Calculated properties

crystal & symmetry & method & volume per atom [A^3/atom] & experiment \\
\hline
beta-tellurium(IV) oxide & - & HSE & 16.6 & volume = 15.36 Å³/atom (diffraction) \\
LiTlSe & Pnma & HSE06+D3 & 21.4 & - \\